Calculated properties

Measurements on HfTiO4 (orthorhombic alpha-PbO2 type, disordered, Pbcn) find a formation enthalpy of -2034 kJ/mol (powder, 298 K, oxide-melt solution calorimetry with tabulated oxide enthalpies). r2SCAN meta-GGA predicts that HfTiO4 (P-1, triclinic) has a formation energy of -3.55 eV per atom.
HSE06 hybrid DFT predicts that SrGa2TiN4 (P3121, trigonal) has a calculated least direct gap of 3.84 eV.
Boltzmann equation in the hybrid HSE06 predicts that LaYO2(O2) (Cm) (temperature: 300) has a mean lattice thermal conductivity in HSE06 at 300 K of 7.4 W/(m K), a lattice thermal conductivity in its worst direction at 300 K by the Boltzmann equation in HSE06 of 5.91 W/(m K), a ratio of the best direction's lattice thermal conductivity to the worst's at 300 K by the Boltzmann equation in HSE06 of 1.43, a mean width of the phonons, as a share of their frequency, at 300 K by the Boltzmann equation in HSE06 of 2.11 % and a share of the lattice thermal conductivity that is tunnelling between modes at 300 K by the Boltzmann equation in HSE06 of 2.64 %.
r2SCAN meta-GGA predicts that a (01-13)-oriented surface of SnBi2Sb2 (P-3m1, trigonal) has a work function of 4.24 eV.
r2SCAN+rVV10 gives the (0001) surface of NbSi2AsP3 (R3m) a surface energy of 0.16 J/m².
r2SCAN meta-GGA gives Ba5Tl3 (P63/mcm) a largest atomic moment of 0.32 μB, a magnetisation of 0.00 T, a size of the spin polarisation at Fermi level of 0.00 % and a lead of parallel spins over the best other order of -33 meV per magnetic atom.
anisotropic Eliashberg theory in r2SCAN gives NiV2Se6 (C2/m, monoclinic) (spin-orbit: if heavy) a superconducting temperature by anisotropic Eliashberg theory in r2SCAN, with any correction for spin-orbit coupling of 0.8 K.
r2SCAN+U predicts that Cu3TiO4 (C2/m, monoclinic) has a shear modulus of 37 GPa and a Young's modulus of 100 GPa.
r2SCAN+rVV10 gives Ba2Ge4Te3Se7 (R32, rhombohedral) a shear modulus of 15 GPa and a Young's modulus of 37 GPa.
r2SCAN meta-GGA gives a (0001)-oriented surface of Na2BaW2O8 (R-3, rhombohedral) a surface energy of 0.37 J/m².
r2SCAN+U gives Lu3Ga3Mo2O12 (Ia-3d, cubic) a density of 7.77 g/cm³ and an energy above competing phases of -6 meV/atom.
r2SCAN meta-GGA gives Ga3AlO6 (R-3, rhombohedral) a shear modulus of 91 GPa and a Young's modulus of 239 GPa.